First-principles data

With GGA-PBEsol, we obtain for CuAlSiSe4 (C2) (remark: doubtful) a density of states N(E) averaged over approximately EF ± 0.4 eV of 0.285 states/eV per atom.
With HSE06@PBE, we obtain for orthorhombic GeSi5 (Imm2) a calculated smallest valence-to-conduction band gap at the same k-point of 1.667 eV.
Calculations on the (100) facet of tetragonal In2GaAs3 (indium gallium arsenide) (I-4m2) (film thickness 8.4 Å) with PW91 yield an E_vac − E_CBM of 4.04 eV.
Calculations on Ag substituting for Hg (site 3 of 3) in MgCdHg3S5 (Imm2) (16.7% Ag) with revPBE+D3(BJ) (remark: doubtful) yield a total spin moment ms of the cell of 0.000 μB and a largest atomic spin magnetic moment of 0.000 μB.
Calculations on a 2D slab of monoclinic TaMo2S5Se (Cm) (2 layers thick) with r2SCAN+rVV10 yield a calculated bandgap energy of 0.00 eV.
Calculations on the (100) facet of orthorhombic BAl2P2As (Imm2) (film thickness 5.5 Å) with SCAN (remark: doubtful: it includes the strain energy of another functional's geometry) yield a surface energy per unit area of 1.09 J m-2.
In the lab, SiO2 (amorphous) shows an electron affinity of 0.9 eV (298 K). Calculations on the (110) facet of stishovite (SiO2) (P42/mnm) (film thickness 11.9 Å) with HSE06@PBE yield an E_vac − E_CBM of 3.25 eV.
With GGA-PBEsol, we obtain for the (11-20) facet of trigonal ordered Sn0.25Si0.75C (P3m1) (film thickness 4.8 Å) a surface energy per unit area of 2.44 J m-2.
With HSE06@PBE, we obtain for trigonal CdZn2TeSe2 (P3m1) a calculated bandgap energy of 1.16 eV.
Calculations on the (11-20) facet of rhombohedral ordered Ga0.8Al0.2P (R3m) (film thickness 7.7 Å) with HSE yield a calculated smallest valence-to-conduction band gap at the same k-point of 2.380 eV.
With r²SCAN, we obtain for monoclinic Pb4MoWO10 (lead molybdenum tungsten oxide) (Cm) a formation enthalpy of -1.89 eV per atom.
With rVV10, we obtain for orthorhombic Ta3Hf3Ti2Si8 (tantalum hafnium titanium silicide) (Pmm2) (remark: doubtful: it includes the strain energy of another functional's geometry) an enthalpy of mixing ΔH_mix from the Pmm2 end members Ta3Ti5Si8 and Ta3Hf5Si8 of 6.056 meV atom⁻¹.
In experiments on InN (P63mc), the electron affinity is 5.8 eV (approximate value). With vdW-DF-cx, we obtain for the (110) surface of InN (F-43m) (14.1 Å film) an E_vac − E_CBM of 5.01 eV.
Calculations on orthorhombic ZrSnHf4O12 (zirconium tin hafnium oxide) (I222) with GGA-PBE yield a calculated bandgap energy of 3.95 eV.
With GGA-PBE, we obtain for a neutral missing O atom (site 6 of 8) in triclinic Mg2CdZnO4 (magnesium cadmium zinc oxide) (P1) (supercell size: 32 atoms) a mean outward displacement of first-shell atoms from the defect site of 0.051 angstrom and a largest displacement of a host atom of 0.636 angstrom.
With GGA-PBE, we obtain for a neutral missing Nb atom in orthorhombic YNbSi4 (yttrium niobium silicide) (Amm2) (30-atom host supercell, chemical potentials taken from the elemental phases) (remark: doubtful: it includes the strain energy of another functional's geometry) an E_form of 2.55 eV.
Calculations on Cr3Si-type Nb3Si with DFT-LDA yield a formation enthalpy of -0.41 eV per atom.
Calculations on neutral H in an interstitial position in Zr2CS MAX phase (supercell size: 32 atoms) with r2SCAN+rVV10 yield a density of states N(E) averaged over approximately EF ± 0.4 eV of 0.232 states/eV per atom.
Calculations on the (001) facet of beta-ZrSi (film thickness 9.4 Å) with GGA-PBEsol yield a WF of 3.64 eV.
Calculations on the (110) facet of B2 ScAg (film thickness 12.0 Å) with GGA-PBEsol yield a density of states N(E) averaged over approximately EF ± 0.2 eV of 0.947 states/eV per atom.
In the lab, BaFCl (P4/nmm) shows a C11 of 71.9 GPa (sound velocities), a C12 of 28.2 GPa (sound velocities), a C13 of 31.9 GPa (sound velocities) and a C33 of 65.6 GPa (sound velocities). With r²SCAN, we obtain for matlockite-type BaFCl (P4/nmm) a VRH shear modulus G of 20.86 GPa, a modulus of elasticity (Hill average) of 54.48 GPa, an elastic stiffness constant C11 of 77.04 GPa, an elastic stiffness constant C12 of 25.99 GPa, an elastic stiffness constant C13 of 37.21 GPa and an elastic stiffness constant C33 of 65.37 GPa.
Calculations on triclinic HfGe3Si4O16 (P1) with GGA-PBEsol (remark: doubtful: the cell and its end members may not have kept one structure) yield an enthalpy of mixing ΔH_mix from the P21 end members HfSiO4 and GeSiO4 of 7.533 meV atom⁻¹.
With GGA-PBEsol, we obtain for the (100) facet of monoclinic ordered ReSi0.5Ge0.5 (P21) (film thickness 4.8 Å) a density of states N(E) averaged over approximately EF ± 0.2 eV of 0.707 states/eV per atom.
Calculations on a 2D slab of rhombohedral BiSbTe3 (R3m) (2 layers thick) with PBE+D3 yield a calculated smallest valence-to-conduction band gap at the same k-point of 0.521 eV.